DFT results

The (110) surface of Sc4TiIr5 (space group P4/mmm) (6.5 Å film) was studied in r2SCAN, where its surface energy equals 2.05 J/m2.
A neutral C self-interstitial in CsC (space group No. 157) (36-atom supercell, C-rich conditions) was studied in PBEsol, where its formation energy equals 0.36 eV.
Within r2SCAN, a neutral Te vacancy (4-fold site) in Sc3Te4 (space group No. 65) (28-site supercell) is found to have a mean outward shift of the defect site's first shell of neighbours of 0.052 Å and a largest shift of a host atom of 0.068 Å.
Within SevenNet-0 (machine-learned potential), ilmenite-type NaMnCl3 is found to have a volume of 24.0 Å³/atom. As measured, it has a volume of 23.36 Å³/atom (diffraction).
Within SCAN, SrMg5 (space group No. 191) is found to have a density of states within about 0.4 eV of the Fermi level of 0.514 states/eV per atom.
TaNb2WS8 (space group Imm2) was studied in LDA, where its density of states within about 0.4 eV of the Fermi level equals 0.572 states/eV per atom.
The (110) surface plane of LaZnAl (space group No. 12) (11.8 Å thick film) was studied in r2SCAN, where its density of states within about 0.2 eV of the Fermi level equals 0.589 states/eV per atom.
Cd at the Cu position in Y4RuCu2Zn (space group No. 166) (1 out of 8) was studied in r2SCAN, where its lattice constant a equals 4.938 Å, its lattice constant c equals 24.11 Å, its mean distance from the doped site to its 14 nearest neighbours equals 3.257 Å and its change in volume per atom equals 1.425 %.